With MACE-MPA-0 (machine-learned potential), we obtain for Sr2Cu2Al (Immm) (remark: without LO-TO splitting) a highest zone-center phonon of 281 cm⁻¹.
With DFT (PBEsol), we obtain for Pb3HgSnS5 (R3m, rhombohedral) (remark: without LO-TO splitting) a highest zone-center phonon of 237 cm⁻¹.
With r2SCAN meta-GGA, we obtain for LaPdGe2Si (I4mm, tetragonal) (under biaxial strain of -2% in the (100) plane) (remark: without LO-TO splitting) a highest zone-center phonon of 345 cm⁻¹.
With rev-vdW-DF2, we obtain for antiperovskite Ca3SnO (under biaxial strain of +1.5% in the (111) plane) (remark: without LO-TO splitting) a highest zone-center phonon of 319 cm⁻¹.
Calculations on Au2In2BiSb (P-4m2, tetragonal) with PET-OMat-S (machine-learned potential) (remark: without LO-TO splitting) yield a highest zone-center phonon of 121 cm⁻¹.
With vdW-DF2, we obtain for Ar (Pm-3n, cubic) (at 3 gigapascals) (remark: doubtful: the pseudopotential, basis or grid may have caused an error; without LO-TO splitting) a highest zone-center phonon of 210 cm⁻¹.
With PET-OMat-S (machine-learned potential), we obtain for BeCdGe2As4 (I-42m, tetragonal) (remark: without LO-TO splitting) a highest zone-center phonon of 500 cm⁻¹.
Calculations on CuV2O4 (Fd-3m, cubic) with DFT (PBEsol) (remark: not the ground state; without LO-TO splitting) yield a highest zone-center phonon of 627 cm⁻¹.
With HSE06 hybrid DFT, we obtain for HfGa2Al3 (P-4m2) (remark: without LO-TO splitting) a highest zone-center phonon of 337 cm⁻¹.
With HSE06 hybrid DFT, we obtain for L12 TiPt3 (Pm-3m) (on the lattice of HfPt3) (remark: without LO-TO splitting) a highest zone-center phonon of 146 cm⁻¹.
With DFT (PBEsol), we obtain for NaIO3 (R3m, rhombohedral) (remark: without LO-TO splitting) a highest zone-center phonon of 705 cm⁻¹.
Calculations on Lu3SeP2 (Immm, orthorhombic) with r2SCAN meta-GGA (remark: without LO-TO splitting) yield a highest zone-center phonon of 322 cm⁻¹.
With DFT (PBEsol), we obtain for HfNiBi (F-43m, cubic) (under biaxial strain of -1.5% in the (110) plane) (remark: without LO-TO splitting) a highest zone-center phonon of 203 cm⁻¹.
Calculations on BiPO4 (Cmcm, orthorhombic) (at 8 gigapascals) with r2SCAN+D4 (remark: without LO-TO splitting) yield a highest zone-center phonon of 1100 cm⁻¹. Experimentally, BiPO4 (P21/c) at ambient pressure has a highest zone-centre phonon of 1076 cm⁻¹ (FTIR of powder).
Calculations on CuHg2ScSe4 (I-4) with DFT (PBEsol) (remark: without LO-TO splitting) yield a highest zone-center phonon of 274 cm⁻¹.
With r2SCAN meta-GGA, we obtain for FrK4Br5 (Immm, orthorhombic) (+3.6% uniaxial strain parallel to [010]) (remark: without LO-TO splitting) a highest zone-center phonon of 143 cm⁻¹.